B4PAsBiSb (space group Pm) by HSE06 hybrid DFT -> density 6.347 g/cm³, mean distance to the nearest neighbour 2.078 Å, lattice constant a 6.125 Å, lattice constant b 3.535 Å, lattice constant c 11.78 Å, β of the conventional cell 99.98 °
tetragonal Ba3 O5 V1 (space group #140), neutral barium vacancy defect (Va_Ba) (10-fold site), 36-atom host supercell by HSE06 hybrid DFT -> mean outward shift of the defect site's first shell of neighbours 0.260 Å, largest shift of a host atom 0.345 Å
monoclinic Pt6 Rh2 Ru1 (space group #12), (010) face, slab thickness = 7.7 Å by DFT (PBEsol) -> density of states within about 0.2 eV of the Fermi level 1.565 states/eV per atom
cubic Pd13 Te3 (space group #227), phosphorus atom occupying a tellurium lattice site (P_Te) (site 1 of 2), 1 out of 6 by HSE06 hybrid DFT -> density of states within about 0.4 eV of the Fermi level 0.413 states/eV per atom
Fe12Si3Ge (space group Pm-3m) by MS2 -> largest spin moment on one atom 2.481 μB
hexagonal Pd2 Pt1 Sn3 Y3 (space group #189), (10-10) face, slab thickness = 6.4 Å by HSE06 hybrid DFT -> work function 3.2 eV
Sc2SnN (space group P63/mmc), (11-20) surface, 4.9 Å film by HSE06 hybrid DFT -> calculated band gap 0.0 eV
monoclinic Al1 B1 Ga1 P3 (space group #8), neutral gallium vacancy defect (Vac_Ga) (site 2 of 2), 36-atom supercell, referenced to the pure elements by r2SCAN+D4 -> formation energy 4.4 eV
cubic Cu3 Pt1 (space group #221) by DFT (PBEsol) -> volume 12 Å³/atom
triclinic Al3 Rh1 Ti4 (space group #1) by HSE06 hybrid DFT -> calculated band gap 0.0 eV
hexagonal Fe3 Si1 W2 (space group #194) by r2SCAN meta-GGA -> density of states within about 0.4 eV of the Fermi level 0.548 states/eV per atom, spin polarisation near the Fermi level 8.52 %, largest spin moment on one atom 2.478 μB
tetragonal C2 Nb1 Ta1 (space group #141), (101) face, slab thickness = 11.9 Å by optB88-vdW -> work function 4.1 eV
rhombohedral lanthanum aluminate, hafnium atom occupying an aluminum lattice site (Hf_Al), 1 out of 8 by r2SCAN meta-GGA (remark: doubtful) -> substitution energy 1.9 eV
triclinic Se4 Sn1 V1 (space group #2) by r2SCAN+D3(BJ)-ATM -> density of states within about 0.4 eV of the Fermi level 0.543 states/eV per atom, spin polarisation near the Fermi level 55.02 %, largest spin moment on one atom 1.506 μB
beta-MgMoO4 (space group C2/m) by HSE06 hybrid DFT -> calculated widest gap near the Fermi level 5.164 eV, calculated gap between filled and empty levels 5.164 eV [experiment: band gap 4.97 eV (single crystal, optical absorption edge)]
orthorhombic Ag2 Cd1 Ge1 S4 (space group #31), iron atom occupying a silver lattice site (Fe_Ag), 1 out of 8 by HSE06 hybrid DFT (remark: doubtful: it includes the strain energy of another functional's geometry) -> substitution energy 0.1 eV